Simulation summary

According to SCAN, zinc blende HgSe in F4̄3m, cubic (biaxially strained by +2% in the (110) plane) has a volume of 29.7 Å³/atom. In the lab, unstrained HgSe (F-43m) shows a volume of 27.98 Å³/atom (diffraction).
At the r2SCAN level, MgSc2Ta in Cmmm shows a volume of 21.9 Å³/atom.
At the r2SCAN level, In₂Cd₂Zn₃S₈ in F222, orthorhombic (remark: without LO-TO splitting) shows a highest zone-center phonon of 333 cm-1.
According to PBEsol, Cd₃Zn₂MgSe₃Te₃ in Cm, monoclinic has a bulk modulus of 46 GPa.